Computed values

## magnesia (MgO)
GGA-PBE results
volume: 9.6 Å³/atom
observed: volume = 9.35 Å³/atom (300 K, diffraction)

## Ge2Si (C2/m)
GFN1-xTB (tight binding) results
remark: doubtful: the gap is so narrow that the bands may be crossed or inverted
computed band gap: 0.09 eV

## ordered ZnS0.8Se0.2 (R3m), +1% [0001] uniaxial strain
PET-OMat-S (machine-learned potential) results
energy relative to the unstrained cell: 0.695 meV/atom
uniaxial stress, positive in tension: 1.088 GPa

## ordered Zn0.5Hg0.5Te (R3m), (0001) plane strained biaxially by +1%
DFT-LDA results
volume: 30.9 Å³/atom